Computed values

Pt3Ni3GeSi5 (space group P4mm) / DFT-PBEsol / volume: 13.2 Å³ per atom
ZrTeSe (space group P-3m1) / rVV10 / volume: 28.7 Å³ per atom
Cr3PtN (space group P-4m2) / OFR2 / volume: 11.8 Å³ per atom
MgCdPbHgSe4 (space group I-4), external pressure of 4.5 GPa / DFT (r2SCAN) / volume: 28.4 Å³ per atom
Sr2MgS3 (space group P-3m1) / WC / volume: 23.6 Å³ per atom
Ni2Co3Cu3Al2 (space group Pm) / EAM (force field) / volume: 12.2 Å³ per atom
C15b Laves phase MgCu4Sn, -2.25% uniaxial strain parallel to [001] / DFT-PBEsol / volume: 14.0 Å³ per atom
Sn3Ge4Si3 (space group Imm2), +1.5% equibiaxial strain in (001) / DFT-PBEsol / volume: 25.6 Å³ per atom
Sc4AlN5 (space group I4/m) / DFT (r2SCAN) / volume: 10.9 Å³ per atom
rhombohedral graphite (C), external pressure of 8 GPa / vdW-DF-cx / volume: 7.7 Å³ per atom; vs lab value: C (R-3m) at ambient pressure: volume = 8.74 Å³/atom (diffraction)
μ-Mo6Co7, +2.4% uniaxial strain parallel to [0001] / DFT (r2SCAN) / volume: 13.0 Å³ per atom; vs lab value: unstrained Mo6Co7 (R-3m): volume = 12.90 Å³/atom (diffraction)
In2Te3 (space group I41md) / vdW-DF2 / volume: 46.6 Å³ per atom; vs lab value: In2Te3 (F-43m): volume = 35.18 Å³/atom (diffraction)
RhNiAgTi3 (space group Amm2) / DFT (r2SCAN) / volume: 15.0 Å³ per atom
CH7N7O4 (space group Pc) / HSE06+D3 / volume: 9.1 Å³ per atom; vs lab value: volume = 9.59 Å³/atom (293 K, diffraction)
PtAuF6 (space group R-3), at 4 GPa / DFT-PBEsol / volume: 12.8 Å³ per atom
In2Ga4AlP7 (space group R3m) / DFT-PBEsol / volume: 21.6 Å³ per atom